{"formula": "TbMnO4", "sg": "I4_1/amd", "xc": "r2SCAN+U", "formation energy from the elements [eV/atom]": -2.55}
{"formula": "Li2BeSiS4", "sg": "I-4", "xc": "DFT-r2SCAN", "computed direct gap E_g^dir [eV]": 3.66}
{"formula": "Ba2MnTeO6", "sg": "Fm-3m", "xc": "DFT-r2SCAN", "maximum local magnetic moment [Bohr magnetons]": 4.13, "magnetization [T]": 0.00, "energy gain of the FM state over the most stable alternative spin configuration [meV per magnetic atom]": -52, "expt.": "ordered moment = 4.34 μB (for Mn, 2.1 K, neutron powder diffraction)"}
{"formula": "La4Ru", "sg": "I4_1/amd", "xc": "DFT-r2SCAN", "cell volume per atom [Å³/atom]": 34.6}
{"formula": "Ti4MoCo", "sg": "P3m1", "xc": "DFT-r2SCAN", "net spin moment [μB per atom]": 0.35}
{"formula": "CuMn2F9", "sg": "P-3m1", "xc": "r2SCAN+U", "maximum local magnetic moment [Bohr magnetons]": 3.08, "magnetization [T]": 0.43, "absolute DOS spin polarization at E_F [%]": 100, "energy gain of the FM state over the most stable alternative spin configuration [meV per magnetic atom]": 15}
{"formula": "NiZnAl4", "sg": "I4/mcm", "case": "along: 0 0 1", "xc": "DFT-r2SCAN", "ideal tensile strength along the c axis [GPa]": 8.36, "ε at σ_max in tension [%]": 11}
{"formula": "KCuPO4·H2O", "sg": "P21/c", "xc": "r2SCAN+U", "formation energy from the elements [eV/atom]": -1.80}
{"formula": "FeBe3", "sg": "Pm-3m", "xc": "OFR2", "formation energy from the elements [eV/atom]": -0.20}
{"formula": "L12 scandium trialuminide", "case": "(111)-oriented surface", "xc": "DFT-r2SCAN", "vacuum work function [eV]": 4.37}
{"formula": "barium platinate", "sg": "P6_3mc", "xc": "derived from G₀W₀@HSE06", "E_g(G0W0) − E_g(HSE06) [eV]": 0.83}
{"formula": "LiC3O3N3H3Cl", "sg": "R3m", "xc": "diffusion Monte Carlo on cohesion (with LDA's fixed nodes)", "DMC cohesive energy [eV/atom]": 4.85}
{"formula": "4H-SrMnO3", "sg": "P63/mmc", "xc": "PBE0", "computed direct gap E_g^dir [eV]": 4.36, "ρ [g/cm3]": 5.47, "formation energy with respect to competing phases [meV per atom]": -21, "expt.": "SrMnO3 (4H hexagonal perovskite, P63/mmc): band gap = 2.5 eV (film, UV-Vis transmission)"}
{"formula": "W2Mn3Si", "sg": "P6_3/mmc", "case": "(20-21)-oriented surface", "xc": "DFT-r2SCAN", "specific surface energy [J m⁻²]": 2.73}
{"formula": "AgAlO2", "sg": "P63/mmc", "xc": "r2SCAN+rVV10", "ρ [g/cm3]": 6.35, "formation energy with respect to competing phases [meV per atom]": -59, "E_coh [eV/atom]": 5.38}
{"formula": "Na3ScBr6", "sg": "P-31c", "xc": "DFT-HSE06", "computed direct gap E_g^dir [eV]": 4.82, "computed E_g (with SOC) [eV]": 4.66}